First-principles data

When YCu3P2 (P-3m1) is calculated with r2SCAN, the cell volume per atom is 14.9 A^3/atom.

We ran LDA on Al$_2$Ir (Fm$\bar{3}$m) and found that its cell volume per atom is 16.3 A^3/atom.

We ran PBEsol on ordered Y$_3$Zn$_{0.5}$Cd$_{0.5}$N (P4/mmm) (m/n superlattice, m = 1, n = 1) and found that its cell volume per atom is 20.9 A^3/atom.

When CdSiN2 (I-42d) is calculated with PBEsol, the cell volume per atom is 11.8 A^3/atom.

We ran MACE-MPA-0 (machine-learned potential) on Bi$_2$SnNi (P3m1) and found that its cell volume per atom is 31.7 A^3/atom.

When NbTaAl (P63/mmc) is calculated with SevenNet-0 (machine-learned potential), the cell volume per atom is 17.3 A^3/atom.

We ran PET-OMat-S (machine-learned potential) on CdY$_3$N (P4/mmm) and found that its cell volume per atom is 22.5 A^3/atom.

We ran PET-OMat-S (machine-learned potential) on LaYMnRh2 (Pmmn) (2 + 2 superlattice) and found that its cell volume per atom is 21.2 A^3/atom.

We ran WC on anatase TiO2 (I41/amd) and found that its cell volume per atom is 11.4 A^3/atom. When it is measured, the volume is 11.35 Å³/atom (298 K, diffraction).

When NbVRu3Ge2 (R3m) (1 + 1 superlattice) is calculated with PET-OMat-S (machine-learned potential), the cell volume per atom is 15.4 A^3/atom.

We ran GFN1-xTB (tight binding) on ordered Sn$_{0.125}$Ge$_{0.125}$Si$_{0.75}$ (I$\bar{4}$) (m/n superlattice, m = 1, n = 1) and found that its cell volume per atom is 23.3 A^3/atom.

We ran PBEsol on Mg$_2$SrAsP (Cmmm) (m/n superlattice, m = 1, n = 1) and found that its cell volume per atom is 22.9 A^3/atom.